Benchmark for (H6IO6)(HSO4) (P-1)

Volume. Calculations give 9.8 Å³/atom with r²SCAN+rVV10. Experiment gives 10.36 Å³/atom (diffraction).